- In₄P₃Sb in No. 121: PBEsol volume 27.4 Å³/atom
- hexagonal Mn3Sn in P63/mmc: r²SCAN+rVV10 volume 16.2 Å³/atom; vs experiment: volume = 15.77 Å³/atom (diffraction)